Calculated properties

r2SCAN run on Rb2NaNiF6 (Fm-3m), (110) surface, 11.8 Å film (remark: doubtful) finished: net magnetic moment μ = 0.17 μB per atom
HSE12s run on Hf5Fe4Pd(101) surface (P4/mmm, tetragonal), d_slab = 9.1 Å finished: net magnetic moment μ = 0.60 μB per atom
HSE03 run on YbFe4Ge2 (P42/mnm), (100) surface, 7.1 Å film finished: net magnetic moment μ = 1.46 μB per atom
TM run on ordered Fe3Si0.5Ge0.5 (P4/mmm, tetragonal) finished: net magnetic moment μ = 1.27 μB per atom
r2SCAN run on MnFeAl2 (I-4m2) finished: net magnetic moment μ = 1.29 μB per atom; vs expt.: MnFeAl2 (alloy, Pm-3m): saturation moment per atom = 0.4725 μB (5 K, vibrating sample magnetometry)
vdW-DF-C09 run on Ir2RhCo3(11-20) surface (P3m1, trigonal), d_slab = 3.9 Å finished: net magnetic moment μ = 0.87 μB per atom
r2SCAN+rVV10 run on Fe2Co3Ge (P-3m1, trigonal) finished: net magnetic moment μ = 1.81 μB per atom
r2SCAN+D3(BJ)-ATM run on LiBa2RuO6(110) surface (Fm-3m, cubic), d_slab = 8.5 Å finished: net magnetic moment μ = 0.10 μB per atom
PBEsol run on PrScPt2Ge2 (C2/m, monoclinic) finished: net magnetic moment μ = 0.33 μB per atom
WC run on CoPdNi2 (R3m, rhombohedral) finished: net magnetic moment μ = 0.84 μB per atom
r2SCAN run on Mn2TiSe4 (Cm, monoclinic) finished: net magnetic moment μ = 1.43 μB per atom
r2SCAN+D3(BJ) run on VSb3Se8 (R-3m, rhombohedral), two-dimensional crystal, 1 monolayer finished: net magnetic moment μ = 0.16 μB per atom
r2SCAN run on MnCo5Ni4 (Pmmm) finished: net magnetic moment μ = 1.60 μB per atom
r2SCAN run on Mn4Fe2PbSi (P-4m2, tetragonal) finished: net magnetic moment μ = 1.94 μB per atom
r2SCAN+rVV10 run on MnTeMoO6 (P21212, orthorhombic), two-dimensional crystal, 2L (remark: not the ground state) finished: net magnetic moment μ = 0.56 μB per atom
r2SCAN run on Ni3Pt (P63/mmc, hexagonal) finished: net magnetic moment μ = 0.71 μB per atom; vs expt.: Ni0.75Pt0.25 (alloy): saturation moment per atom = 0.44 μB
HSE06 run on MnPt2Ni9, film, in (0001) orientation,, ≈12-Å-thick layer, film plane {111} in the underlying cubic frame, outermost Ni exchanged for Co finished: net magnetic moment μ = 1.32 μB per atom
PBEsol run on VCrFe (P4/nmm, tetragonal) finished: net magnetic moment μ = 0.46 μB per atom
PBEsol run on VMnRuZn (F-43m, cubic) (remark: doubtful) finished: net magnetic moment μ = 0.47 μB per atom
HISS run on CoMnS3 (P21/m, monoclinic) finished: net magnetic moment μ = 0.80 μB per atom
r2SCAN run on FeRu4CoAl6 (Amm2) (remark: not the ground state) finished: net magnetic moment μ = 0.22 μB per atom
HSE12 run on Ti3VTe8 (R-3m), sheet, 1 layer finished: net magnetic moment μ = 0.15 μB per atom
r2SCAN run on AuCoO2(11-20) surface (R-3m, rhombohedral), d_slab = 10.0 Å finished: net magnetic moment μ = 0.28 μB per atom
r2SCAN run on Zr2CoGa3(10-10) surface (P63/mmc, hexagonal), d_slab = 4.5 Å finished: net magnetic moment μ = 0.37 μB per atom
HSE06 run on FeIr3Zn2(010) surface (Cmmm, orthorhombic), d_slab = 19.0 Å finished: net magnetic moment μ = 0.75 μB per atom
PBEsol run on Co3PtNi2(11-20) surface (P3m1, trigonal), d_slab = 7.7 Å finished: net magnetic moment μ = 1.16 μB per atom
rMS-RPBEl run on FeRh4Si2(10-11) surface (R-3m, rhombohedral), d_slab = 10.4 Å finished: net magnetic moment μ = 0.62 μB per atom
r2SCAN run on Co2Ni3(110) surface (I4/mmm, tetragonal), d_slab = 5.2 Å finished: net magnetic moment μ = 1.24 μB per atom
LDA run on La2Ir, film, in (10-10) orientation,, approx. thickness 11 Å, Ce instead of the outermost La finished: net magnetic moment μ = 0.21 μB per atom
PBEsol run on Co4Ni(001) surface (Immm, orthorhombic), d_slab = 18.3 Å finished: net magnetic moment μ = 1.45 μB per atom
HSE06 run on CoSn, film, in (10-10) orientation,, approx. thickness 10 Å, Pb instead of the outermost Sn finished: net magnetic moment μ = 0.67 μB per atom
LDA run on CaLaCo4As4(101) surface (P4/mmm, tetragonal), d_slab = 14.8 Å finished: net magnetic moment μ = 0.16 μB per atom